Simulation summary

Calculations on Al3Ni2 (space group Immm) (+2% biaxial strain in the (100) plane, other dimensions held) with LDA yield a DOS near EF (about ±0.2 eV) of 0.439 states/eV per atom.

Calculations on Ti2ZrVGe2 (titanium zirconium vanadium germanide) (space group P-4m2) with PBEsol yield a DOS near EF (about ±0.2 eV) of 0.873 states/eV per atom, a Voigt–Reuss–Hill shear modulus of 44.10 GPa, an E_VRH of 119.5 GPa, an elastic stiffness constant C11 of 161.7 GPa, an elastic stiffness constant C12 of 148.1 GPa and an elastic stiffness constant C13 of 81.14 GPa.

Calculations on L12 TaCo3 (space group Pm-3m) (under biaxial strain of +1.5% in the (001) plane, other dimensions fixed) with rev-vdW-DF2 yield a DOS near EF (about ±0.2 eV) of 0.975 states/eV per atom, a Fermi velocity averaged over the Fermi surface of 2.486 10⁵ m/s, a strain energy per atom of 9.586 meV per atom and a mean in-plane normal stress in the tension-positive convention of 8.241 GPa.

Calculations on intermetallic BaLaAuGa (space group F-43m) with r2SCAN yield a DOS near EF (about ±0.2 eV) of 0.726 states/eV per atom and a Fermi velocity averaged over the Fermi surface of 4.906 10⁵ m/s.

Calculations on Ca6InGaO2 (calcium indium gallium oxide) (space group Fm-3m) (at 1 GPa) with WC yield a DOS near EF (about ±0.2 eV) of 0.739 states/eV per atom.

With r2SCAN, we obtain for InGeTe2 (space group R-3m) (-1.5% biaxial strain parallel to (0001)) a DOS near EF (about ±0.2 eV) of 0.366 states/eV per atom, a Fermi velocity averaged over the Fermi surface of 7.755 10⁵ m/s, a Drude ħω_p (rms average over x, y and z) of 5.042 eV, a bare in-plane plasma frequency ωp,ab of 5.008 eV, an intraband plasma energy for polarisation parallel to the c axis of 5.109 eV and a ρ0λ averaged over transport directions of 17.22 10⁻¹⁶ Ω m².

Calculations on Hg2GeSiAs4 (space group I-42m) with PBEsol yield a DOS near EF (about ±0.2 eV) of 0.224 states/eV per atom.

Calculations on intermetallic Ta4WTi (space group P4/mmm) with WC yield a DOS near EF (about ±0.2 eV) of 1.463 states/eV per atom.

With LAK, we obtain for Ta2P3 (tantalum phosphide) (space group P-6m2) (lattice fixed to that of Mo2P3) a DOS near EF (about ±0.2 eV) of 0.577 states/eV per atom.

Calculations on barium cuprate (space group Cmcm) with r2SCAN+rVV10 (remark: doubtful: a missing or small moment may come from starting with too little spin, or none) yield a DOS near EF (about ±0.2 eV) of 0.167 states/eV per atom.

With HSE06, we obtain for ZrTiMo2Si2 (space group P4mm) a DOS near EF (about ±0.2 eV) of 0.500 states/eV per atom.

With LDA, we obtain for intermetallic MnCo3 (space group Pm-3m) a DOS near EF (about ±0.2 eV) of 1.336 states/eV per atom, a Fermi velocity averaged over the Fermi surface of 2.876 10⁵ m/s, a spin polarization near the Fermi level of 37.18 % and a largest local spin magnetic moment μ_spin of 1.741 μB. In experiments on Co0.75Mn0.25 (alloy, Fm-3m), the ordered moment is 0.6 μB (for Co, average moment).

Calculations on intermetallic MgScPt (space group Cmcm) (-3% biaxial strain parallel to (001)) with rev-vdW-DF2 yield a DOS near EF (about ±0.2 eV) of 0.618 states/eV per atom, a strain energy per atom of 18.44 meV per atom and a mean in-plane normal stress in the tension-positive convention of -5.466 GPa.

Calculations on intermetallic Y3Co2Ga (space group P4/mmm) (lattice fixed to that of Sc3Co2Ga) with LDA yield a DOS near EF (about ±0.2 eV) of 0.614 states/eV per atom.

Calculations on ZrHf2CN2 (space group Imm2) with LDA yield a DOS near EF (about ±0.2 eV) of 0.269 states/eV per atom.

Calculations on BaLaCu4 (space group P6/mmm) with r2SCAN (remark: doubtful) yield a DOS near EF (about ±0.2 eV) of 0.566 states/eV per atom.

Calculations on BaMgGaSn2 (space group I-4m2) with r2SCAN yield a DOS near EF (about ±0.2 eV) of 0.444 states/eV per atom.

Calculations on YFe2Ga2C (space group P4/mmm) (+3% biaxial strain in the (001) plane) with optB88-vdW yield a DOS near EF (about ±0.2 eV) of 0.885 states/eV per atom, a strain energy per atom of 26.30 meV per atom and a mean in-plane normal stress in the tension-positive convention of 9.525 GPa.

With PBEsol, we obtain for PtCu (space group P4/nmm) a DOS near EF (about ±0.2 eV) of 0.844 states/eV per atom, a Fermi velocity averaged over the Fermi surface of 4.063 10⁵ m/s, a Voigt–Reuss–Hill shear modulus of 74.56 GPa, an E_VRH of 201.1 GPa, an elastic stiffness constant C11 of 349.6 GPa and an elastic stiffness constant C12 of 149.3 GPa.

With r2SCAN, we obtain for Ga3AlPSb3 (space group R3m) a DOS near EF (about ±0.2 eV) of 0.031 states/eV per atom.

With HSE06+D3(BJ), we obtain for TaWSSe3 (space group P3m1) a DOS near EF (about ±0.2 eV) of 0.350 states/eV per atom, a Voigt–Reuss–Hill shear modulus of 45.75 GPa, an E_VRH of 112.2 GPa, an elastic stiffness constant C11 of 215.7 GPa, an elastic stiffness constant C12 of 53.42 GPa and an elastic stiffness constant C13 of 12.89 GPa.

With r2SCAN, we obtain for CuSn (space group P21/m) a DOS near EF (about ±0.2 eV) of 0.312 states/eV per atom and a Fermi velocity averaged over the Fermi surface of 11.54 10⁵ m/s.

With HSE06, we obtain for intermetallic Ta3Ru4Cu (space group Pmmm) (+4.5% [001] uniaxial strain, lateral dimensions fixed) a DOS near EF (about ±0.2 eV) of 0.095 states/eV per atom, a strain energy per atom of 34.68 meV per atom and a uniaxial stress (tension positive) of 15.74 GPa.

With HSE12, we obtain for intermetallic Ca2RuGa3 (space group R-3m) a DOS near EF (about ±0.2 eV) of 0.346 states/eV per atom.

With r2SCAN+SOC, we obtain for intermetallic Mo2Ag2Cu (space group I4mm) (at 8 GPa) a DOS near EF (about ±0.2 eV) of 0.620 states/eV per atom.

With optB88-vdW, we obtain for intermetallic NiCuAl (space group Cmcm) a DOS near EF (about ±0.2 eV) of 0.296 states/eV per atom.

Calculations on V2CGa (space group R-3m) with PBEsol yield a DOS near EF (about ±0.2 eV) of 0.598 states/eV per atom, a Fermi velocity averaged over the Fermi surface of 3.235 10⁵ m/s, a Voigt–Reuss–Hill shear modulus of 97.63 GPa, an E_VRH of 248.6 GPa, an elastic stiffness constant C11 of 347.5 GPa and an elastic stiffness constant C12 of 92.37 GPa.

Calculations on SrIrAl4Si2 (strontium iridium aluminum silicide) (space group P4/mmm) (lattice fixed to that of CaIrAl4Si2) with HSE06 yield a DOS near EF (about ±0.2 eV) of 0.157 states/eV per atom.

Calculations on TaNb4 (space group I4/mmm) (on the lattice of TaMo4) with PBEsol yield a DOS near EF (about ±0.2 eV) of 1.295 states/eV per atom, a Drude ħω_p (rms average over x, y and z) of 9.140 eV, a bare in-plane plasma frequency ωp,ab of 9.197 eV, an intraband plasma energy for polarisation parallel to the c axis of 9.027 eV, a ρ0λ averaged over transport directions of 4.110 10⁻¹⁶ Ω m² and an in-plane ρ0 × λ (⊥ c) of 4.017 10⁻¹⁶ Ω m².

Calculations on intermetallic TiIrPtNi (space group Pmmm) with r2SCAN+SOC (remark: doubtful: the cells may be in different spin or electronic states, so their differences needn't come from the stated change) yield a DOS near EF (about ±0.2 eV) of 0.777 states/eV per atom.

With PBEsol, we obtain for Ti3Ge (space group Pm-3n) a DOS near EF (about ±0.2 eV) of 1.500 states/eV per atom, a Voigt–Reuss–Hill shear modulus of 59.41 GPa, an E_VRH of 155.4 GPa, an elastic stiffness constant C11 of 233.2 GPa, an elastic stiffness constant C12 of 85.58 GPa and an elastic stiffness constant C44 of 51.36 GPa.

Calculations on intermetallic VIr2Rh (space group P4/mmm) (-1% biaxial strain parallel to (110)) with r2SCAN+SOC yield a DOS near EF (about ±0.2 eV) of 0.482 states/eV per atom, a Fermi velocity averaged over the Fermi surface of 5.142 10⁵ m/s, a strain energy per atom of 6.166 meV per atom and a mean in-plane normal stress in the tension-positive convention of -7.360 GPa.